MgCdZn2O4 [P1]; DFT (PBEsol); electron band mass 0.18 m0
body-centered cubic molybdenum; rSCAN; density of states N(E) averaged over approximately E_F ± 0.2 eV 0.551 states/eV per atom; mean Fermi speed 8.219 10⁵ m/s
MnNi2O3 [Immm, No. 71]; PBE+U; highest spin magnetic moment among all atomic sites 4.560 μ_B
Ir2Co5Ni [C2/m, No. 12], [100] axis strained by +1.6%, remaining dimensions unchanged; DFT (PBEsol); total magnetic moment per atom 1.14 Bohr magnetons per atom
Hg4S2SeTe [P3m1, No. 156], P3m1 chemical order, 10% hetero-pairs; MACE-MPA-0 (machine-learned potential); total energy with respect to the P3m1 configuration with 40% unlike-atom pairs 1.020 meV atom⁻¹
Co2RhPt [P3m1, No. 156], with the lattice vectors of Ru2RhPt; DFT (PBEsol); total magnetic moment per atom 1.11 Bohr magnetons per atom
KLaAu4O8 [I-4, No. 82], biaxial ε_∥ = -1%, (001) plane; DFT (PBEsol); lattice strain Δd/d_0 of the (001) planes 0.699 %
4H-SiC [P63mc], at 10 GPa; DFT (r2SCAN); computed minimum direct energy gap 3.815 eV; vs lab value: SiC (3C, F-43m) at ambient pressure: smallest direct gap 5.8 eV (X5v-X1c critical point transition, assigned with band calculation, reflectivity)
ordered Hf0.75Zr0.25Se2 [P-4m2, No. 115]; DFT (PBE); lowest zone-centre optic mode frequency (negative when imaginary) -53.75 cm⁻¹
bismuth selenide (Bi2Se3) [Pnma, No. 62], 1.5 GPa; DFT (PBEsol); computed minimum direct energy gap 0.866 eV; vs lab value: Bi2Se3 (tetradymite, R-3m) at ambient pressure: band gap 0.27 eV (298 K)
ZrSi3C2Ge2 [P3m1]; PET-OMat-S (machine-learned potential) (remark: without LO-TO splitting); highest optical phonon frequency at Γ 709 cm⁻¹
TaHfSe4 [P2/m]; rSCAN (remark: doubtful: it includes the strain energy of another functional's geometry); formation energy from the elements -1.20 eV atom⁻¹
HfZrW2N4O4 [Cm, No. 8]; DFT (PBE); formation energy from the elements -1.77 eV atom⁻¹
Fe6Co5Ni [Cmmm, No. 65], biaxial ε_∥ = -1%, (001) plane; DFT (r2SCAN); maximum first-shell Co–neighbour separation r_max 2.460 Å; lattice strain Δd/d_0 of the (001) planes 1.222 %
HfZr3Ti2N6 [Amm2, No. 38], biaxial ε_∥ = -3%, (001) plane; DFT (PBE); ΔE vs. the undeformed cell 43.20 meV atom⁻¹; mean in-plane normal stress in the tension-positive convention -21.54 GPa
bismuth cobaltite (BiCoO3) [R3c, No. 161], biaxial ε_∥ = +2%, (0001) plane; DFT (PBEsol); computed band gap 0.00 eV; vs lab value: unstrained BiCoO3 (tetragonal perovskite, P4mm): band gap 1.7 eV (powder, soft X-ray emission and absorption)
ordered CdSe0.5Te0.5 [P4/mmm, No. 123]; DFT (PBEsol); formation energy from the elements -0.33 eV atom⁻¹
MoWO5 [I4mm], at 20 GPa; DFT (PBE); volume 13.7 Å³ per atom
Si2CrMo2N5 [R3m, No. 160]; DFT (PBEsol) (remark: not the ground state); volume 8.7 Å³ per atom
GeSi7 [P-43m], -1.5% biaxial strain in the (001) plane; DFT (LDA); lowest zone-centre optic mode frequency (negative when imaginary) 105.1 cm⁻¹
wurtzite aluminum phosphide [P63mc, No. 186]; DFT (r2SCAN); volume 20.5 Å³ per atom
PbSe [F-43m]; DFT (PBE); computed minimum direct energy gap 1.175 eV; vs lab value: PbSe (rocksalt, Fm-3m): smallest direct gap 0.29 eV (300 K)
BiAlO3 [Pmm2, No. 25], 12 GPa; DFT (PBE); volume 11.2 Å³ per atom
rock-salt lanthanum monosulfide; DFT (PBEsol); volume 24.5 Å³ per atom; vs lab value: volume 25.08 Å³/atom (diffraction)
K2InBiI6 [Fm-3m, No. 225], 4.5 GPa; DFT (PBEsol); volume 39.0 Å³ per atom
LaErPAs [R3m, No. 160]; DFT (PBE); total magnetic moment per atom 0.71 Bohr magnetons per atom
wurtzite AlN [P63mc]; hybrid DFT (HSE06); computed band gap 5.56 eV; vs lab value: band gap 6.2 eV (adamantine, 300 K)
In3AlP3As [P3m1]; DFT (r2SCAN); computed band gap 1.07 eV
NiPdGeSi [Pmn21]; DFT (PBEsol); calculated density 7.937 g/cm^3; average nearest-neighbor distance 2.363 Å; unit-cell edge length a 3.449 Å; lattice parameter b 5.453 Å; cell parameter along the c axis 5.914 Å; average distance from the Pd site to its 10 nearest neighbors 2.612 Å
Ta2MoHg [Fm-3m]; DFT (LDA); volume 17.2 Å³ per atom
ordered Hf0.25Ti0.75O2 [C222, No. 21], biaxial ε_∥ = +1.5%, (100) plane; DFT (PBEsol); maximum first-shell O–neighbour separation r_max 2.108 Å; lattice strain Δd/d_0 of the (100) planes -1.716 %
yttrium oxytelluride (Y2O2Te) [I4/mmm, No. 139], biaxial ε_∥ = +2%, (001) plane; DFT (r2SCAN); computed minimum direct energy gap 2.648 eV